Calculated properties

According to r2SCAN, Zr5Se4 (space group I4/m) has a ρ of 6.41 g/cm3, an energy relative to competing phases of 107 meV atom⁻¹, a cohesive energy per atom of 5.57 eV/atom and a DOS at the Fermi level of 0.64 per eV per atom.
At the r2SCAN level, ZrSi2O6 (space group C2/c) shows a volume per atom of 12.8 Å³/atom.
According to HSE06, La2SnTe (lanthanum tin telluride) (space group C2/c) has a ρ of 6.22 g/cm3 and an energy relative to competing phases of 15 meV atom⁻¹.
According to HSE06, CdZnTe2 (space group I-42d) has a heat of formation of -0.60 eV/atom.
At the HSE06 level, ZnWN2 (zinc tungsten nitride) (space group P63/mmc) shows a calculated minimum direct band gap of 2.39 eV.
At the HSE06 level, M-TaErO4 (remark: 4f levels left out) shows a calculated minimum direct band gap of 5.91 eV and a calculated band-gap energy (incl. SOC) of 5.72 eV.
At the r2SCAN+rVV10, with independent particles level, the Ta-Ru compound TaRu2 (space group Pnma) (gap: HSE06) shows a thickness giving an optical density (OD) of 3 at a wavelength of 193 nm of 36 nm, an index of refraction of the film at 193 nm of 1.36 and a k (film, λ = 193 nm) of 3.01.
According to r2SCAN, W2FeB2 (tungsten iron boride) (space group Immm) has a ρ of 14.30 g/cm3, an energy relative to competing phases of 16 meV atom⁻¹, a cohesive energy per atom of 6.96 eV/atom and a DOS at the Fermi level of 0.41 per eV per atom.
According to r2SCAN, a (001)-oriented surface of La4Al3O10 (lanthanum aluminum oxide) (space group I4/mmm) has a work function φ of 2.84 eV.
At the r2SCAN level, La3P2Te (space group C2/m) shows a net magnetic moment μ of 0.00 μB/atom.
At the r2SCAN level, Ti3ZnO (titanium zinc oxide) (space group Cmcm) shows a r2SCAN resistivity of a square wire of width 8 nm at room temperature, including any spin-orbit correction of 27.4 μΩ·cm, a r2SCAN Drude scattering time τ of electrons at room temperature, including any SOC correction of 9.6 fs, a resistivity due to phonon scattering at 77 K, calculated with Ziman's formula of 4.87 μΩ·cm, a plasma frequency (r2SCAN, with any SOC correction) of 3.37 eV, a phonon-limited TCR at room temperature (r2SCAN, including any SOC correction) of 0.395 % per K and a r2SCAN electrical resistivity anisotropy ratio (max/min, including any SOC correction) of 4.82.
According to phonons at Γ and the response to a field (r2SCAN), Sr3GaN3 (strontium gallium nitride) (space group P63/m) (temperature: 900, bands: hse06, carriers: holes, doping: 19) has an AMSET input static dielectric constant ε_0 of 14.1 and an effective POP energy of 48 meV.
According to HSE06+D3, SbSeI (space group Pnma) has a heat of formation of -0.35 eV/atom. Experimentally, SbSeI (Pnma) has a formation enthalpy of -22.3 kcal/mol (vapour pressure measurement).
At the r2SCAN level, MgAs2O4 (space group P42/mbc) shows a net magnetic moment μ of 0.00 μB/atom.
According to r2SCAN, the Sc-Pt-Zn compound ScPtZn (space group Cmcm) has a net magnetic moment μ of 0.00 μB/atom.
According to r2SCAN with the gap of HSE06, with independent particles, Zn2Te3O8 (space group C2/c) has a k (film, λ = 532 nm) of 0.00 and an index of refraction of the film at 532 nm of 2.08.
According to r2SCAN, the (130) surface of CaCuGa4 (space group Cmcm) has a surface energy per unit area of 0.85 J/m^2.
At the r2SCAN+rVV10, from the optical spectrum level, α-MoSi2 (space group I4/mmm) shows a free-carrier plasma energy of 2.33 eV.
At the Boltzmann equation in r2SCAN+rVV10 level, HgCd3S4 (mercury cadmium sulfide) (space group P-43m) shows an off-diagonal share of the lattice thermal conductivity at room temperature from r2SCAN Boltzmann transport of 5.93 %, a ratio of κ_L in the most conductive direction to that in the least conductive at room temperature (Boltzmann transport, r²SCAN) of 1.00, a smallest principal value of the lattice thermal conductivity tensor at room temperature from the Boltzmann transport equation with r²SCAN of 2.01 W/mK, a r2SCAN Boltzmann-equation mean phonon linewidth relative to frequency at room temperature of 2.54 % and a direction-averaged lattice contribution to the thermal conductivity at room temperature from Boltzmann transport theory at the r2SCAN level of 2.01 W/mK.
At the HSE06 level, SnHgAg2Se2S2 (space group C2) shows a frequency of the highest optical mode at Γ calculated with the HSE06 hybrid functional, neglecting LO–TO splitting of 333 cm^-1, a HSE06 I_IR of the most intense line of 347 km/mol per formula unit, a ΣI_IR/V (all modes, HSE06) of 8.44 km/mol per Å³ and a HSE06 intensity of the strongest IR band as a share of the total IR intensity of 19 %.
According to r2SCAN+rVV10, a (110)-oriented surface of Hf-Cu compound HfCu (space group P4/nmm) has a surface energy per unit area of 2.15 J/m^2.
According to HSE06, CaGa4O7 (calcium gallium oxide) (space group C2/c) has a volume per atom of 13.6 Å³/atom. When it is measured, the volume is 13.36 Å³/atom (diffraction).
According to TASK, wolframite-type NbScO4 has a calculated difference between the minimum direct gap and the fundamental gap with the TASK functional of 0.09 eV.
According to r2SCAN, a (211)-oriented surface of SnMgAsP (space group I212121) has a surface energy per unit area of 0.79 J/m^2.
According to phonons alone in r2SCAN, at 300 K, Nb2CuSi2 (niobium copper silicide) (space group C2/m) (spin-orbit: if heavy) has a ρ_ph(300 K) of 40.61 μΩ·cm and a r2SCAN electron mean free path at room temperature, including any spin-orbit correction of 4.7 nm.
According to r2SCAN, harmonic, Hf3Si2 (hafnium silicide) (space group P4/mbm) has a maximum phonon wavenumber at the r2SCAN level of 418 cm^-1, a r2SCAN frequency of the softest cell-doubling mode (imaginary shown as negative) of 68 cm^-1 and an ω_upper/ω_lower of the lowest phonon gap (r2SCAN, 1 for no gap) of 1.905.
At the TASK level, ScSbO3 (space group R3m) shows a calculated energy gap of 4.89 eV.
According to r2SCAN+DMFT at 600 K with a fixed double counting, the Tc-Ru compound Tc3Ru (space group Pm-3m) has a relative change in resistivity for a tenfold reduction in the assumed scattering rate of 86 %.
According to HSE06, Ca6HfO8 (calcium hafnium oxide) (space group Fm-3m) has a calculated minimum direct band gap of 5.85 eV.
At the HSE06 with spin-orbit coupling where it matters, at 300 K level, InCdAsS (space group R3m) shows a valence-band DOS effective mass m_d* from HSE06 of 0.36 m_0.
According to r2SCAN, TaCo2B3 (space group Pnma) has a maximum local magnetic moment of 1.10 μ_B, a volume magnetization μ_0M of 0.39 T, an abs(P(E_F)) of 8 % and an energy gain of the FM state over the most stable alternative spin configuration of 6 meV per magnetic atom.
At the r2SCANh level, Na3VO4 (sodium vanadium oxide) (space group Pmn21) shows a heat of formation of -2.35 eV/atom. In the lab, Na3VO4 (phase not stated) shows a formation enthalpy of -420 kcal/mol (298 K).